Formula & Space group & Case & experiment & Method & Remark & Result \\
\hline
ordered CdS$_{0.5}$Te$_{0.5}$ & P$\bar{4}$m2 & - & - & B3LYP & - & calculated bandgap 1.57 eV \\
AlB2-type BaGa$_{2}$ & - & - & - & DFT (r2SCAN) & - & lowest optical-branch frequency at the BZ center (negative for an imaginary mode) 80.27 cm^-1 \\
Ca$_{2}$AuBi & Fm$\bar{3}$m & -2.25% (001) biaxial strain, out-of-plane dimension fixed & - & DFT (PBEsol) & - & calculated bandgap 0.00 eV \\
Ca4IrRhAg2N2 & I4/mmm & - & - & SOGGA11 & - & DOS near E$_{F}$ (about ±0.4 eV) 0.396 states/eV per atom; highest Gamma-point phonon wavenumber of the calculated cell 868.1 cm^-1 \\
fcc copper & - & under biaxial strain of +1.5% in the (110) plane & unstrained Cu (Fm-3m): volume 11.81 Å³/atom (diffraction) & EAM (force field) & - & atomic volume 12.0 A^3/atom \\
LiCuIn2TeSe3 & Cm & - & - & DFT (PBEsol) & - & calculated bandgap 0.19 eV \\
KGeO$_{3}$ & P4mm & - & - & hybrid DFT (HSE06) & - & calculated bandgap 0.00 eV \\
BaSr$_{4}$N$_{2}$Te$_{2}$ & C2/m & - & - & PBEsol+D3 & doubtful: it relaxed to a cell whose proportions differ from the given one's by over 8% & hole effective mass m$_{h}$* harmonically averaged over directions 1.346 mₑ \\
LaCaSi4 & I-4m2 & on the lattice of SrCaSi4 & - & DFT (PBEsol) & - & ρ(300 K) 32.7 uOhm cm \\
Sc$_{2}$CoAg & P4/mmm & - & - & hybrid DFT (HSE06) & - & atomic volume 18.4 A^3/atom \\
W$_{5}$Ru$_{3}$ & Cmmm & - & - & PET-OMat-S (machine-learned potential) & - & formation energy 0.11 eV atom⁻¹ \\
AuBO$_{2}$ & Fmmm & - & - & hybrid DFT (HSE06) & - & lowest optical-branch frequency at the BZ center (negative for an imaginary mode) 86.49 cm^-1 \\
TiRh4 & I4/mmm & - & - & MS-B86bl & - & DOS near E$_{F}$ (about ±0.2 eV) 1.109 states/eV per atom \\
ZnAlBTe$_{4}$ & I$\bar{4}$ & - & - & DFT (PBEsol) & - & static relative permittivity 11.0 \\
BaPdO3 & P6322 & - & - & DFT (PBEsol) & - & calculated bandgap 1.60 eV \\
LaAuGa$_{6}$ & P4/mmm & under biaxial strain of -2% in the (100) plane & - & DFT (r2SCAN) & - & lowest optical-branch frequency at the BZ center (negative for an imaginary mode) 46.34 cm^-1 \\